crystal	symmetry	case	observed	functional	remark	result
cubic copper	Pm3̄m	spin-unpolarized	Cu (Fm-3m): volume 11.49 Å³/atom (180 K, diffraction)	r²SCAN+rVV10	-	average volume per atom 12 Å^3/atom
hcp Ru	P63/mmc	(10-11) surface	-	r²SCAN	-	surface energy σ 3.2 J/m2
tetragonal LuScSi	I4/mmm	-	-	r²SCAN	-	average volume per atom 22 Å^3/atom
NaCl-type zirconium monophosphide	-	-	density 5.43 g/cm³ (α, X-ray)	r²SCAN	-	theoretical density 5.48 g/cm³; energy above the convex hull of competing phases 44 meV/atom; E_coh 6.05 eV per atom; electronic density of states at the Fermi level N(EF) 0.45 per eV per atom
Cu6Sn5	C2/c	-	-	RPBE	-	hydrogen adsorption energy calculated with the RPBE functional -0.04 eV; oxygen adsorption energy calculated with the RPBE functional 0.52 eV; hydrogen adsorption energy minus oxygen adsorption energy calculated with the RPBE functional -0.55 eV
Sc4Pt3Cu	Pm	-	-	r²SCAN	-	average volume per atom 18 Å^3/atom
tetragonal Ta₈Mn	I4/mmm	-	-	r²SCAN	-	theoretical density 15.85 g/cm³; energy above the convex hull of competing phases 62 meV/atom; E_coh 7.41 eV per atom; electronic density of states at the Fermi level N(EF) 1.10 per eV per atom
rhombohedral PdTi₁₅S₃₂	R3m	(213̄1)-oriented surface	-	r²SCAN	may be polar	surface energy σ 0.6 J/m2
orthorhombic Ti₂Sn₃	Fmmm	-	-	r²SCAN	-	formation energy -0.1 eV per atom
monoclinic PbTi₃O₇	P2₁/m	(1 0 0)-oriented surface	-	r²SCAN	about 0.7 eV more on a face of like energy	EA (semi-local DFT) 3.20 eV; VBM depth below vacuum (semi-local functional) 5.56 eV
K2NiF4-type Ca2GeO4	I4/mmm	-	density 4.42 g/cm³ (K2NiF4 type, 298 K, X-ray density, X-ray powder diffraction)	HSE	-	theoretical min. direct gap 5.64 eV; theoretical band gap including spin-orbit coupling 5.11 eV; theoretical density 4.42 g/cm³; energy above the convex hull of competing phases 133 meV/atom
rhombohedral PdGa₇Rh₈F₄₈	R3̄	-	-	r²SCAN	-	theoretical bandgap energy 0.3 eV
hexagonal HfCoGa	P6̄2m	-	-	r²SCAN	-	bulk elastic modulus 156 GPa
hexagonal Ni₂Si₃	P6₃/mmc	sulfur at an interstitial site (Sᵢ)	-	r²SCAN	with one Si atom pushed out of its site, with the framework broken	single-atom sulfur binding energy in the host -1.54 eV
tetragonal magnesium boron nitride	P4/mmm	hydrogen at an interstitial site (Hᵢ)	-	the study of a defect (r²SCAN, against HSE06's band edges)	-	ΔEf of the defect at midgap under optimal growth conditions for its formation 0.41 eV
triclinic Ca₂AlSnSi₂O₉F	P1	-	-	r²SCAN	-	formation energy -3.1 eV per atom
orthorhombic barium zinc oxysulfide	Cmcm	-	-	r²SCAN	-	hydrogenic donor binding energy 41.5 meV; effective Bohr radius of a hydrogenic donor 11.5 Å; static dielectric constant for point-charge screening 15.0
rhombohedral YSbSe₃	R3m	-	-	r²SCAN+D4	-	theoretical density 5.34 g/cm³; energy above the convex hull of competing phases 55 meV/atom
tetragonal AgAlGeSe₄	I4̄	-	AgAlGeSe4 (phase not stated): optical gap 2.02 eV (298 K)	DD-r²SCANH with spin-orbit coupling	-	theoretical bandgap energy 2.6 eV
Y6GaSe5	C2/m	(10-1) surface	-	r²SCAN	-	surface energy σ 0.7 J/m2
LiNbO3-type ZnSnO3	R3c	-	-	r²SCAN	-	average volume per atom 11 Å^3/atom
defect chalcopyrite cadmium thiogallate	I4̄	-	-	HSE	-	net spin moment 0.0 Bohr magnetons per atom
monoclinic Cu₂Al₂TeS₃	C2	-	-	r²SCAN	-	theoretical density 4.14 g/cm³; energy above the convex hull of competing phases 46 meV/atom; E_coh 4.05 eV per atom
monoclinic BaSn₃S₄	Pm	-	-	r²SCAN+rVV10, with faces that a learned potential relaxed and DFT didn't	-	nanoparticle formation energy ΔEf at a size of 5 nm, using slab models relaxed only with a machine-learned interatomic potential -0.886 eV per atom
Ba3BiAs4	Immm	-	-	a learned potential, harmonic, on a structure that the potential relaxed and DFT didn't	-	minimum optical mode frequency at Γ from a machine-learning force field (MLFF, imaginary modes negative) 9 cm-1; MLIP highest zone-center phonon frequency without the non-analytical correction 250 cm-1; phonon ω_min over cell-doubling q (ML potential, < 0 if imaginary) -14 cm-1; wavenumber of the largest imaginary mode from a machine-learned force field (written as negative, 0 if absent) -14 cm-1; maximum phonon frequency (machine-learning potential) 250 cm-1
monoclinic Cu₂ZnGeTe₂Se₂	C2	-	-	r²SCAN+rVV10	-	theoretical density 5.86 g/cm³; energy above the convex hull of competing phases 37 meV/atom; E_coh 3.35 eV per atom
orthorhombic scandium(III) telluride	Fddd	-	-	r²SCAN+rVV10	-	net spin moment 0.0 Bohr magnetons per atom
TaPd12In3	P4/mmm	(112) surface	-	r²SCAN	-	surface energy σ 1.6 J/m2
triclinic AgCu₃In₄Se₈	P1	-	-	r²SCAN+rVV10	-	bulk elastic modulus 62 GPa
Zr15ReO32	P1	-	-	a learned potential, harmonic, on a structure that the potential relaxed and DFT didn't	-	minimum optical mode frequency at Γ from a machine-learning force field (MLFF, imaginary modes negative) 100 cm-1; MLIP highest zone-center phonon frequency without the non-analytical correction 794 cm-1; phonon ω_min over cell-doubling q (ML potential, < 0 if imaginary) 78 cm-1; wavenumber of the largest imaginary mode from a machine-learned force field (written as negative, 0 if absent) 0 cm-1; maximum phonon frequency (machine-learning potential) 815 cm-1; first moment of the normalised phonon DOS from a machine-learned potential 385 cm-1
hexagonal Zr₂Fe₃Ir	P6₃/mmc	-	-	r²SCAN	-	formation energy -0.4 eV per atom
hexagonal TiCoGe	P6̄2m	-	-	r²SCAN	-	theoretical density 7.28 g/cm³; energy above the convex hull of competing phases -16 meV/atom; E_coh 4.99 eV per atom; electronic density of states at the Fermi level N(EF) 0.29 per eV per atom